First-principles data

TaSbO5 (Cc) was studied in G0W0 from r2SCAN, where its electron energy at the onset of rapid impact ionization from G0W0 equals 8.5 eV, its calculated Eg (G0W0, as used in the ionization rates) equals 4.62 eV, its onset energy of fast impact ionization for holes (G0W0) equals 6.8 eV and its hot-electron lifetime 15 eV above the conduction band edge (G0W0) equals 1.89 fs. Within r2SCAN meta-GGA, hexagonal Ta2N (#162) is found to have a shear modulus of 163 GPa and a Young's modulus of elasticity of 415 GPa. When Ta2N (P63/mmc) is measured, the Young's modulus is 350 GPa (as-sputtered, less dense than annealed film, on sapphire, nanoindentation). LaCoN2 (lanthanum cobalt nitride) (#122) (double counting: following, bands: r2scan, kelvin: 600) was studied in r2SCAN+DMFT at 600 K, paramagnetic, with an assumed rate for phonons (remark: with mostly assumed scattering), where its dc resistivity ρ at T = 600 K (DMFT) equals 211 micro-ohm cm and its S (DMFT, 600 K) equals -15 μV/K. CdO (cadmium oxide) (#225) was studied in r2SCAN+rVV10, where its compression modulus equals 155 GPa. When it is measured, the bulk modulus is 147 GPa (powder, high-pressure X-ray diffraction). Within r2SCANh, PbTiO3 (lead titanium oxide) (#160) is found to have a calculated VBM–CBM gap of 3.34 eV. HfBeB (P-6m2) (spin-orbit: if heavy) was studied in the Boltzmann equation for a metal (r2SCAN, scaled by Ziman's formula, with PBEsol's spin-orbit correction), where its ρph(77 K) from Ziman's formula (r2SCAN, with any SOC correction) equals 1.09 micro-ohm cm. The (021) surface plane of SOF2 (#31) was studied in r2SCAN+rVV10, where its surface energy per unit area equals 0.17 J/m². Within HSE06 hybrid DFT, AuScTe2 (gold scandium telluride) (#160) is found to have a calculated direct band gap of 1.54 eV, a ρ of 7.13 g/cm3 and a formation energy ΔEcp relative to the most competing phases of 48 meV per atom. Within r2SCAN+U, LaCu4Ti2TaO12 (P-1) is found to have a largest site-resolved magnetic moment of 0.75 Bohr magnetons, a magnetization of 0.00 T and a ferromagnetic stabilization energy relative to the lowest competing magnetic order of -2.5 meV per magnetic atom. The (110) surface plane of Ta4PtP (tantalum platinum phosphide) (#124) was studied in r2SCAN meta-GGA, where its work function equals 4.33 eV. Within r2SCAN meta-GGA, Be2SnP2Se (#119) is found to have a shear modulus of 54 GPa and a Young's modulus of elasticity of 131 GPa. Within r2SCAN meta-GGA, intermetallic IrSn2 (#225) is found to have a shear modulus of 34 GPa and a Young's modulus of elasticity of 95 GPa. Within r2SCAN+U, HfV(BO3)2 (#148) is found to have a largest site-resolved magnetic moment of 2.33 Bohr magnetons, a magnetization of 0.00 T and a ferromagnetic stabilization energy relative to the lowest competing magnetic order of -3 meV per magnetic atom. ordered Ge0.75Si0.25S2 (#9) was studied in DD-RSH-CAM with spin-orbit coupling, where its calculated VBM–CBM gap equals 3.45 eV. CsKSb (cesium potassium antimonide) (#166) was studied in r2SCAN+rVV10, where its ρ equals 3.67 g/cm3 and its cohesive energy Ec equals 2.07 eV per atom. Within r2SCAN meta-GGA, Sc2O3 (scandium oxide) (#60) is found to have a net magnetic moment μ of 0.00 Bohr magnetons per atom. HfW2O8 (P213) was studied in r2SCANh, where its formation energy per atom equals -2.66 eV per atom. ordered InSb0.5P0.5 (#122) (temperature: 300) was studied in Boltzmann equation in r2SCAN, where its directionally averaged lattice thermal conductivity κL at 300 K from the r2SCAN phonon BTE equals 13.86 W/m-K, its smallest eigenvalue of the κL tensor at 300 K (r2SCAN-BTE) equals 13.41 W/m-K, its κph anisotropy ratio (max/min, 300 K, r2SCAN-BTE) equals 1.05, its mean phonon Γ/ω (r2SCAN, 300 K) equals 0.6 % and its wave-like tunneling fraction of the lattice thermal conductivity at 300 K from the Boltzmann transport equation with r2SCAN equals 0.78 %. Within r2SCAN+U+rVV10, CrMoF6 (chromium molybdenum fluoride) (#148) is found to have a volume of 12.3 Å³ per atom. BiGeTe3 (#148) (temperature: 300) was studied in r2SCAN+rVV10, where its LTC in the direction of easiest heat flow at 300 K from the phonon Boltzmann equation at the r2SCAN level equals 2.48 W/m-K, its directionally averaged lattice thermal conductivity κl at 300 K for a monoisotopic composition (Peierls–Boltzmann equation, r2SCAN) equals 1.93 W/m-K, its four-phonon scattering fraction for heat-carrying modes at 300 K from the Boltzmann transport equation with r2SCAN equals 8.2 %, its mean free path above which phonons carry half of the heat at 300 K (Boltzmann transport, r²SCAN) equals 46.2 nm, its κL along a at 300 K (BTE, r2SCAN) equals 2.48 W/m-K and its component of the lattice thermal conductivity tensor along b at 300 K (DFT-r2SCAN, BTE) equals 2.48 W/m-K. Within r2SCAN meta-GGA, ScSbO4 (P2/c) (temperature: 300) is found to have a LTC in the direction of easiest heat flow at 300 K from the phonon Boltzmann equation at the r2SCAN level of 18.06 W/m-K, a directionally averaged lattice thermal conductivity κl at 300 K for a monoisotopic composition (Peierls–Boltzmann equation, r2SCAN) of 15.93 W/m-K, a four-phonon scattering fraction for heat-carrying modes at 300 K from the Boltzmann transport equation with r2SCAN of 2.3 %, a mean free path above which phonons carry half of the heat at 300 K (Boltzmann transport, r²SCAN) of 58.7 nm, a κL along a at 300 K (BTE, r2SCAN) of 14.98 W/m-K and a component of the lattice thermal conductivity tensor along b at 300 K (DFT-r2SCAN, BTE) of 14.57 W/m-K. The (311) surface plane of Y6Al2O (yttrium aluminum oxide) (#225) was studied in DFT (PBEsol), where its surface energy per unit area equals 1.30 J/m². Ni2FeS3 (P-62m) was studied in r2SCAN meta-GGA, where its formation energy per atom equals -0.49 eV per atom. Within r2SCAN with the gap of HSE06, with independent particles, Si7Se12S2 (#5) is found to have an imaginary refractive index k of the film at 193 nm of 1.15 and a refractive index n of the film at 193 nm of 2.22.